First-principles data

rhombohedral Sb2Te3 in R-3m by r²SCAN+rVV10 => average volume per atom 32.8 Å³ per atom [experiment: volume = 31.97 Å³/atom (302 K, diffraction)]
Mg12HgZn23O36 in Cm by r²SCANh => average volume per atom 11.8 Å³ per atom
KBaGdMo$_3$O$_{12}$ in C2, no. 5 by r2SCAN meta-GGA => average volume per atom 15.2 Å³ per atom
MnCo$_5$ in P$\bar{3}$m1, no. 164 by r2SCAN meta-GGA => average volume per atom 11.3 Å³ per atom
AuBiAs in P2$_1$3, no. 198 by r2SCAN meta-GGA => average volume per atom 24.1 Å³ per atom
Ba7Cu24ZnO32 in P1 by r²SCAN+U => average volume per atom 14.7 Å³ per atom
β-HfNBr by optB86b-vdW => average volume per atom 18.4 Å³ per atom [experiment: HfNBr (Pmmn): volume = 21.12 Å³/atom (diffraction)]
Ta$_{15}$Al in Pm$\bar{3}$m, no. 221 by r2SCAN meta-GGA => average volume per atom 17.9 Å³ per atom
YIn(BO$_3$)$_2$ in R$\bar{3}$, no. 148 by r²SCAN+rVV10 => average volume per atom 11.1 Å³ per atom
LaPtO3 in P21/c by r2SCAN meta-GGA => average volume per atom 13.6 Å³ per atom
CsGaP in P21/c by r²SCAN+rVV10 => average volume per atom 28.8 Å³ per atom
Ta$_2$V$_3$C$_4$ in C2/m, no. 12 by r2SCAN meta-GGA => average volume per atom 10.6 Å³ per atom
SrCaYBiO$_6$ in P$\bar{1}$, no. 2 by r²SCAN+rVV10 => average volume per atom 14.2 Å³ per atom
Ti$_5$N$_4$ in I4/m, no. 87, non-spin-polarized by r2SCAN meta-GGA => average volume per atom 10.5 Å³ per atom
CdIn4As4S in R3m by r2SCAN meta-GGA => average volume per atom 28.0 Å³ per atom
CaRu15C64O64 in C2/m by r²SCAN+rVV10 => average volume per atom 15.4 Å³ per atom
CaCu$_3$Se$_3$ in R$\bar{3}$, no. 148 by r2SCAN meta-GGA => average volume per atom 20.2 Å³ per atom
Mg$_3$MnO$_4$ in Cmmm, no. 65 by r²SCAN+U => average volume per atom 9.8 Å³ per atom
Y$_2$ZrO$_5$ in Pnma, no. 62 by PBE0 => average volume per atom 11.7 Å³ per atom
LuCrO3 in Pnma by HSE06 hybrid DFT => average volume per atom 10.6 Å³ per atom
La$_5$AsS$_4$ in I4/mmm, no. 139 by DFT (PBEsol) => average volume per atom 25.3 Å³ per atom
Cu2Ga2Te3Se in C2 by HSE06+D3 => average volume per atom 24.9 Å³ per atom
ScMnPt$_2$ in P4/mmm, no. 123 by r2SCAN meta-GGA => average volume per atom 15.9 Å³ per atom
Sr$_2$InRuO$_6$ in C2/m, no. 12 by r2SCAN meta-GGA => average volume per atom 13.0 Å³ per atom